crystal  symmetry  system  functional  result  observed
HfIrGe  Pnma  -  r2SCAN  lattice constant a 6.514 Å; lattice constant b 4.022 Å; lattice constant c 7.527 Å; density 14.93 g/cm³; mean distance to the nearest neighbour 2.594 Å; shortest distance between two atoms 2.491 Å  a = 6.49, b = 4.014, c = 7.52 Å (polycrystal, 295 K, powder XRD, on the paper's own axes)
Hf2Nb2TiC5  R-3m  Hf-site Zr, Zr doping level: 16.7%  r2SCAN  lattice constant a 3.199 Å; lattice constant c 39.10 Å; mean distance from the doped site to its 6 nearest neighbours 2.308 Å; change in volume per atom 0.334 %  -